Calculated properties

NaCl-type barium telluride / r²SCAN / calculated minimum direct band gap: 2.36 eV
defect chalcopyrite mercury gallium telluride (I4̄) / HSE / calculated minimum direct band gap: 1.53 eV
Li₃Cu₃Nb₂S₈ (I2₁3) / HSE / calculated minimum direct band gap: 2.99 eV
Cd₂PI (Pna2₁) / r²SCAN / calculated minimum direct band gap: 1.66 eV
Zn₂TiO₄ (zinc orthotitanate) (Imma) / HSE / calculated minimum direct band gap: 3.53 eV / density ρ: 5.31 g cm⁻³ / formation energy ΔE_cp relative to the most competing phases: 39 meV/atom; vs experiment: Zn2TiO4 (cubic inverse spinel, Fd-3m): optical gap = 3.44 eV (direct Tauc plot, phase assigned within multiphase powder, diffuse reflectance Tauc plot); Zn2TiO4 (spinel, Fd-3m): density = 5.12 g/cm³
double perovskite Ba₂LuBiO₆ / HSE / calculated minimum direct band gap: 3.65 eV / density ρ: 8.11 g cm⁻³ / formation energy ΔE_cp relative to the most competing phases: -86 meV/atom
KLi₂As (Pmmn) / HSE / calculated minimum direct band gap: 1.37 eV / density ρ: 2.28 g cm⁻³ / formation energy ΔE_cp relative to the most competing phases: -11 meV/atom
K₂ZnSiSe₄ (I4̄2m) / HSE / calculated minimum direct band gap: 3.51 eV
Na₂SrHgSb₂ (Pmc2₁) / HSE / calculated minimum direct band gap: 0.24 eV
ScPS4 (P4/nbm) / r2SCAN+D4 / calculated minimum direct band gap: 1.43 eV
WOSBr (C2) / HSE / calculated minimum direct band gap: 1.71 eV
BaTeO₃ (barium tellurite) (C2/c) / r²SCAN / calculated minimum direct band gap: 2.94 eV; vs experiment: BaTeO3 (P21/m): smallest direct gap = 3.8 eV (powder, diffuse reflectance)
Rb₂ZrSe₃ (Cmcm) / HSE / calculated minimum direct band gap: 2.06 eV
OsPS (P2₁/c) / HSE / calculated minimum direct band gap: 2.06 eV
KTeO2F (Cc) / r²SCAN / calculated minimum direct band gap: 2.99 eV
Cu₂ZnSnS₄ (CZTS) (Pc) / HSE / calculated minimum direct band gap: 1.34 eV / calculated band gap in the presence of spin-orbit coupling: 1.34 eV